First-principles data

At the HSE06 hybrid DFT level, gamma′-Pt3Al (biaxial ε_∥ = -0.8%, (110) plane) shows a calculated E_gap of 0.00 eV.
According to r2SCAN meta-GGA, Ba2MgSe2I2 (space group I4/mmm) (cell parameters taken from Ba2MgS2I2) has a calculated E_gap of 2.09 eV.
According to HSE06 hybrid DFT, Ag2ScBO4 (space group I-4) (sheared by +2.4% between the [100] and [001] axes) has a calculated E_gap of 2.36 eV.
When AuSn (B8_1, P63/mmc) is measured, the band gap is 0 eV (a metal, no gap). At the HSE03 level, AuSn (space group P6/mmm) (remark: doubtful: it relaxed to a cell whose proportions differ from the given one's by over 8%) shows a calculated E_gap of 0.00 eV.
At the HSE06 hybrid DFT level, pyroxene-type BiGaO3 (biaxial ε_∥ = +1.5%, (010) plane) shows a calculated E_gap of 3.08 eV.
When CuGaTe2 (I-42d) is measured, the band gap is 1.23 eV (chalcopyrite). At the rev-vdW-DF2 level, chalcopyrite CuGaTe2 shows a calculated E_gap of 0.28 eV.
At the HSE06 hybrid DFT level, Ti3Cu4 (space group I4/mmm) shows a calculated E_gap of 0.00 eV.
According to HSE06 hybrid DFT, TaNb3 (space group Cmcm) has a calculated E_gap of 0.00 eV.
At the DFT (PBEsol) level, V5Ni (space group P2/m) (biaxial ε_∥ = +1.5%, (001) plane) (remark: doubtful: it relaxed to a cell whose proportions differ from the given one's by over 8%) shows a calculated E_gap of 0.00 eV.
As measured, ZrSe2 (P-3m1) at ambient pressure has a band gap of 1.18 eV. At the rev-vdW-DF2 level, ZrSe2 (space group R-3m) (under 4 GPa pressure) shows a calculated E_gap of 0.00 eV.
According to r2SCAN meta-GGA, W2InGaO8 (space group Imm2) (under 4.5 GPa pressure) has a calculated E_gap of 0.00 eV.
At the HSE06 hybrid DFT level, Cu5In (space group C2/m) (biaxial ε_∥ = +3%, (001) plane) shows a calculated E_gap of 0.00 eV.
Experiment gives Mg2GeO4 (spinel, Fd-3m) an optical gap of 5.1 eV (film, spectroscopic ellipsometry). At the r2SCAN meta-GGA level, Mg2GeO4 (space group Fddd) shows a calculated E_gap of 3.89 eV.
At the RS-DDH level, Sr2CdBr6 (space group P-31m) (under 1.5 GPa pressure) shows a calculated E_gap of 5.38 eV.
At the SG4 level, CaPdRhP2 (space group I-4m2) (cell parameters taken from CaPdNiP2) shows a calculated E_gap of 0.00 eV.
At the r2SCAN meta-GGA level, InAl2N3 (space group I-4m2) (at 5 GPa) shows a calculated E_gap of 2.35 eV.
In the lab, unstrained BaIn2O4 (monoclinic, P21/c) shows a band gap of 2.8 eV (powder, diffuse reflectance). According to r2SCAN meta-GGA, BaIn2O4 (space group I4_1/amd) (cell parameters taken from BaAu2O4) has a calculated E_gap of 2.13 eV.
According to AK13, In5Al2As4P3 (space group R3m) has a calculated E_gap of 1.32 eV.
According to HSE06 hybrid DFT, TaCu3 (space group P6_3/mmc) has a calculated E_gap of 0.00 eV.
At the DD-RSH-CAM level, Al2Te5 (space group Cmc2_1) shows a calculated E_gap of 1.49 eV.
According to r2SCAN meta-GGA, Mg2CdN2 (space group I4/mmm) has a calculated E_gap of 0.00 eV.
According to HISS, Zn3GaAlS6 (space group R3m) has a calculated E_gap of 0.81 eV.
According to LDA+SOC, L12 Ni3Ge (ε_biax = -4.5% in the (111) plane, all other strains zero) has a calculated E_gap of 0.00 eV.
According to GW (G₀W₀@HSE06), CaTeO4 (space group P2/c) has a calculated E_gap of 5.13 eV.